* W6Ag (Fmmm): EAM (force field) bulk modulus 256 GPa
* cubic BaTiO3 (Pm-3m): DFT (LDA) lattice constant a 3.946 Å, density 6.301 g/cm³, mean distance to the nearest neighbour 2.137 Å, shortest distance from O to its first shell of neighbours 1.973 Å, longest distance from O to its first shell of neighbours 1.973 Å [experiment: a = 4.009 Å (cubic perovskite, above the Curie point), density 6.017 g/cm³ (cubic, above 393 K)]
* HfZrTi₂O₈ (Pm, no. 6), -1.5% uniaxial deformation along [010]: DFT-PBEsol lattice constant a 5.624 Å, lattice constant b 3.302 Å, lattice constant c 7.226 Å, density 6.485 g/cm³, mean distance to the nearest neighbour 1.976 Å, shortest distance from O to its first shell of neighbours 1.912 Å
* Mo3Ru5 (Pmm2): DFT-r2SCAN longest distance from Mo to its first shell of neighbours 2.783 Å
* AgSbO₃ (Pm-3m, no. 221): PET-OMat-S (machine-learned potential) volume 12.7 Å³/atom [experiment: AgSbO3 (Fd-3m): volume 13.44 Å³/atom (298 K, diffraction)]
* InBPAs (P3m1, no. 156): PET-MAD-S 1.6 (machine-learned potential) shear modulus (Hill average) 47.97 GPa, Young's modulus (Hill average) 120.6 GPa, elastic constant C11 136.4 GPa, elastic constant C12 46.95 GPa, elastic constant C13 41.34 GPa, elastic constant C33 231.0 GPa
* Sn₃SiO₈ (C2/m, no. 12): DFT-HSE06 theoretical band gap 3.17 eV
* FeCoPdNi (Pmmm, no. 47): DFT-PBEsol mean Fermi velocity 3.414 10⁵ m/s, spin polarisation near the Fermi level -61.64 %, largest spin moment on one atom 2.898 μB
* cubic GeTe (Fm-3m): DFT-PBEsol volume 25.7 Å³/atom [experiment: volume 27.16 Å³/atom (diffraction)]
* Mg₂CdZnSe₄ (P4/mmm, no. 123): PW91 (remark: doubtful) density of states within about 0.2 eV of the Fermi level 0.110 states/eV per atom
* C15 ZrMo₂ (Fd-3m, no. 227), +0.8% uniaxial deformation along [110]: DFT-r2SCAN density of states within about 0.2 eV of the Fermi level 0.513 states/eV per atom, energy relative to the unstrained cell 0.619 meV/atom, uniaxial stress, positive in tension 1.394 GPa
* InGaAsBi (Pmm2, no. 25): MS2 (remark: doubtful) density of states within about 0.2 eV of the Fermi level 0.075 states/eV per atom
* CuAu-I-type Ga₂SbAs: DFT-PBEsol volume 25.6 Å³/atom
* K₄PCl (P-6m2, no. 187): DFT-HSE06 theoretical band gap 0.96 eV
* ThVB₄ (Cmmm, no. 65): DFT-PBEsol (remark: without LO-TO splitting) highest zone-center phonon 908 cm-1
* hcp Sc: DFT-PBE volume 24.7 Å³/atom [experiment: volume 25.00 Å³/atom (diffraction)]
* 6H-SiC (P6₃mc, no. 186), under 12 GPa pressure, initially P63mc polymorph no. 2: PET-OMat-S (machine-learned potential) enthalpy relative to the P63mc (form 1) structure -2.06 meV/atom
* BaCaHf₂O₆ (P4/mmm, no. 123): SevenNet-0 (machine-learned potential) formation energy -3.36 eV/atom
* YSi₂NbO₈ (I-4, no. 82): SevenNet-0+D3(BJ) (machine-learned potential) volume 10.1 Å³/atom
* w-BN (P6₃mc, no. 186): PBEsol+D3(BJ) volume 5.9 Å³/atom [experiment: BN (F-43m): volume 5.91 Å³/atom (diffraction)]
* Cu2InGaO4 (P-3m1): SevenNet-0+D3(BJ) (machine-learned potential) shear modulus (Hill average) 29.86 GPa, Young's modulus (Hill average) 83.63 GPa, elastic constant C11 166.2 GPa, elastic constant C12 90.90 GPa, elastic constant C13 113.5 GPa, elastic constant C33 404.3 GPa
* Ni₃Al₄ (C2/m, no. 12), [100] axis strained by -2.4%, remaining dimensions unchanged: EAM (force field) energy relative to the unstrained cell 5.159 meV/atom, uniaxial stress, positive in tension -4.886 GPa
* CoPtSi₂ (Pm, no. 6), under 12 GPa pressure: WC density of states within about 0.4 eV of the Fermi level 0.233 states/eV per atom
* Cu₂InAlSe₄ (P-3m1, no. 164): MACE-MPA-0 (machine-learned potential) shear modulus (Hill average) 10.72 GPa, Young's modulus (Hill average) 30.18 GPa, elastic constant C11 66.11 GPa, elastic constant C12 34.84 GPa, elastic constant C13 36.07 GPa, elastic constant C33 189.6 GPa
* Ba₃HfTi₂O₉ (Cmmm, no. 65): DFT-PBE theoretical band gap 2.01 eV
* Ag₅HgSbO₆ (P-31c, no. 163), -3.6% biaxial strain parallel to (11-20): DFT-PBE energy relative to the unstrained cell 15.70 meV/atom, mean in-plane stress, positive in tension -4.376 GPa
* Sn₃S₅Se (P3m1, no. 156): DFT-PBEsol theoretical smallest direct gap 1.119 eV
* MnSe₂O₆ (P2₁/c, no. 14): PBE+U largest spin moment on one atom 3.120 μB
* cubic perovskite LaAlO₃, +2.4% biaxial strain parallel to (001): DFT-PBEsol volume 11.1 Å³/atom [experiment: unstrained LaAlO3 (Pm-3m): volume 11.11 Å³/atom (diffraction)]
* CoAgCu (Imm2): DFT-PBEsol density of states within about 0.2 eV of the Fermi level 1.378 states/eV per atom, mean Fermi velocity 2.253 10⁵ m/s, spin polarisation near the Fermi level -75.96 %, largest spin moment on one atom 1.578 μB
* simple cubic Si: GFN1-xTB (tight binding) volume 17.4 Å³/atom [experiment: Si (Fd-3m): volume 20.02 Å³/atom (298 K, diffraction)]
* CaMnBi₂ (I-4m2, no. 119): DFT-PBEsol (remark: doubtful) density of states within about 0.2 eV of the Fermi level 0.271 states/eV per atom